According to r²SCAN, Sn2PdBa (#62) has a lattice parameter a of 8.904 Å, a unit-cell edge length b of 7.499 Å, a lattice parameter c of 6.496 Å, a crystal density of 7.368 g/cm3 and a mean NN distance of 2.924 Å. According to HSE12s, Zr2Hf2Se7Te (#8) (under uniaxial strain of -1% in the [001] direction) has a theoretical E_g^dir of 0.390 eV. According to BEEF-vdW, P9Se4S2 (#2) has a N(E) within ~0.4 eV of E_F of 0.232 states/eV per atom. At the GGA-PBEsol level, a sheet of VF3 shows a net spin moment of 0.50 μB per atom. At the r²SCAN level, HfY4N5 (#87) shows a theoretical band gap E_g of 0.00 eV. At the HSE level, Al3ReZr3Si2 (#189) (under uniaxial strain of +3% in the [0001] direction) shows a theoretical band gap E_g of 0.00 eV. According to r²SCAN, gamma-Ta2Ba4O9 (#176) (under uniaxial strain of +2.4% in the [1-100] direction) (remark: without LO-TO splitting) has a highest phonon wavenumber at q = 0 (without LO–TO splitting) of 797 cm-1. At the r²SCAN+D3(BJ) level, Nb2PtS6 (#12) (at a pressure of 4.5 GPa) shows a mean atomic volume of 17.7 Å³/atom. In experiments on unstrained MnS2 (Pa-3), the volume is 18.76 Å³/atom (diffraction). At the r²SCAN+rVV10 level, manganese disulphide (MnS2) (#186) (-2.4% (0001) biaxial strain) shows a mean atomic volume of 17.8 Å³/atom. Experimentally, unstrained La2O3 (Ia-3) has a volume of 18.62 Å³/atom (diffraction). According to PET-OMat-S+D3(BJ) (machine-learned potential), lanthanum(III) oxide (La2O3) (#62) (-0.5% (100) biaxial strain) has a mean atomic volume of 15.6 Å³/atom. At the LDA level, beta-indium(II) selenide (#194) shows a lowest zone-center optical phonon frequency (negative if imaginary) of 18.21 cm-1. According to r²SCAN+D3(BJ), Zr2HfS3Se3 (#146) (under uniaxial strain of -1% in the [11-20] direction) has a mean strain normal to the load axis of 0.194 %.